rSCAN gives the manganese arsenide MnAs (P6₃/mmc, hexagonal) a D(E) averaged from about 0.2 eV below to about 0.2 eV above EF of 0.489 states/eV per atom, an avg. Fermi velocity vF of 4.679 10⁵ m/s, a near-EF spin polarization of -3.31 % and a maximum site-projected spin moment of 3.219 μ_B. When MnAs (P63/mmc) is measured, the ordered moment is 2.7 μB (NiAs type, powder, for Mn, 293 K, magnetic form factor extrapolated to zero scattering vector, neutron diffraction). HSE gives 2H-ScCuO₂ ([0001] axis strained uniaxially by -0.75%) an avg. transverse strain εT of 0.250 %. GGA-PBEsol predicts that L10 TiIr ([001] axis strained uniaxially by -1.6%) has a mean atomic volume of 14.5 Å^3/atom. Experimentally, unstrained TiIr (P4/mmm) has a volume of 15.21 Å³/atom (diffraction). rev-vdW-DF2 gives SnBr2 (Pnma) (+1.5% uniaxial strain along [001]) an E(ε) − E(0) of 0.180 meV atom⁻¹ and a stress along the uniaxial loading direction (positive for tension) of 0.130 GPa. r²SCAN gives La4GeAsTe2 (P2/m) (+0.5% biaxial strain in the (010) plane) a D(E) averaged from about 0.2 eV below to about 0.2 eV above EF of 0.330 states/eV per atom, an E(ε) − E(0) of 0.589 meV atom⁻¹ and a ⟨σ∥⟩ (tension positive) of 0.563 GPa. r2SCAN0 predicts that cubic double perovskite Sr₂AlTaO₆ (under biaxial strain of +1.5% in the (110) plane, other dimensions fixed) has a calculated E_gap of 6.12 eV. MACE-MPA-0 (machine-learned potential) predicts that the magnesium tin sulfide MgSnS₂ (Pmm2, orthorhombic) has a configurational energy (Pmmm ordering taken as zero) of 15.47 meV atom⁻¹. MS1 predicts that Zr₂BP (Cmcm, orthorhombic) has a calculated E_gap of 0.00 eV.